Simulation summary

Crystal; Symmetry; System; Method; Remark; Result; measured
TaNb2C3; P-3m1, No. 164; (0001)-plane biaxial strain: +1.6%; DFT (PBE); -; "cell length a 3.215 Å; c 7.670 Å; density ρ 9.741 g cm⁻³; average nearest-neighbor distance 2.247 Å; smallest first-neighbour distance of niobium 2.248 Å; maximum first-shell bond length around niobium 2.267 Å"; -
WMoO6; P4cc, No. 103; (001)-plane biaxial strain: -1%; DFT (PBE); -; atomic volume 13.7 A^3/atom; -
RuIrSi4; R-3m, No. 166; -; DFT (PBE); -; DOS within ~0.2 eV of EF 0.405 states/eV per atom; -
fluorite zirconia; -; -; WC; -; calculated band-gap energy 3.25 eV; band gap = 5.8 eV (cubic fluorite, indirect)
Ga3NO3; P6_3/m, No. 176; (0001)-plane biaxial strain: +1%; PET-OMAD-S (machine-learned potential); -; "energy relative to the unstrained structure 2.126 meV/atom; ⟨σ∥⟩ (tension positive) 2.621 GPa"; -
HAuO2; Pmn2_1, No. 31; at p = 10 GPa; revPBE+D3(BJ); -; DOS within ~0.2 eV of EF 0.371 states/eV per atom; -
CoPd3Si4; Pm; +1.2% biaxial strain in the (001) plane; DFT (PBE); -; density of states at the Fermi energy 0.266 states/eV per atom; -
HfZrCN; P1, No. 1; -; DFT (PBE); -; calculated band-gap energy 0.00 eV; -
Hf2ZrTiO8; Pm, No. 6; -; DFT (PBEsol); -; atomic volume 11.0 A^3/atom; -
CuAlSSe; R3m, No. 160; -; DFT (PBE); -; "cell length a 3.882 Å; c 19.27 Å; density ρ 3.992 g cm⁻³; average nearest-neighbor distance 2.286 Å; smallest first-neighbour distance of selenium 2.494 Å; maximum first-shell bond length around selenium 2.494 Å"; -
BiMn2ScO6; R3, No. 146; biaxially strained by -2.4% in the (0001) plane, cell otherwise fixed; DFT (PBE); -; "maximum site-projected spin moment 3.919 μB; ⟨σ∥⟩ (tension positive) -10.52 GPa"; -
Mg2Cd2SeTe3; C2, No. 5; -; HSE06 hybrid DFT; -; calculated band-gap energy 2.30 eV; -
L21 NbRu2Al; -; -; DFT (PBE); -; DOS within ~0.2 eV of EF 0.075 states/eV per atom; -
TlI-type tin monosulfide; -; uniaxial strain ε = +2.4% along [001]; DFT-LDA; -; "hole effective mass (harmonic mean over directions) 0.120 m0; energy relative to the unstrained structure 2.948 meV/atom; uniaxial stress σ (positive in tension) 1.717 GPa"; unstrained SnS (orthorhombic, Pnma): hole mass = 0.95 m_e (density-of-states)
3R-copper indium oxide; -; uniaxial strain ε = -1% along [0001]; DFT (PBE); -; calculated band-gap energy 0.29 eV; -
half-Heusler ZrCoBi; -; uniaxial strain ε = -0.5% along [001]; MACE-MPA-0 (machine-learned potential); -; "energy relative to the unstrained structure 0.343 meV/atom; uniaxial stress σ (positive in tension) -1.106 GPa"; -
gallium trichloride (GaCl3); -; isolated sheet; DFT (PBE); doubtful; me* 2.40 m0; -
MgHgSe2; Pm; +1% biaxial strain in the (001) plane, other dimensions held; DFT-LDA; -; me* 0.07 m0; -
GeSi3; Pmn2_1, No. 31; (001)-plane biaxial strain: +1.5%; DFT (PBEsol); -; "energy relative to the unstrained structure 4.430 meV/atom; ⟨σ∥⟩ (tension positive) 2.287 GPa"; -
barium hydride (BaH2); P4_2/mnm, No. 136; -; PBE+D3(BJ); -; calculated band-gap energy 1.94 eV; -
chalcopyrite silver aluminum selenide; -; (110)-plane biaxial strain: -1.5%; HSE06@PBE; -; calculated band-gap energy 2.15 eV; unstrained AgAlSe2 (I-42d): band gap = 2.55 eV
CuZnO2; P-4m2, No. 115; -; SevenNet-l3i5 (machine-learned potential); -; "c44 32.00 GPa; isotropic Poisson ratio (VRH) 0.430; polycrystalline P-wave velocity 5.234 km/s; polycrystalline transverse sound velocity 1.828 km/s; Debye temperature from elastic constants 269.4 K"; -
PbMnSe2; I4_1/amd, No. 141; -; r2SCAN+rVV10; doubtful: it includes the strain energy of another functional's geometry; E_f -0.76 eV atom⁻¹; -
Ti2SiGe3; Cm; on the lattice of Sn2SiGe3; revPBE; -; calculated band-gap energy 0.00 eV; -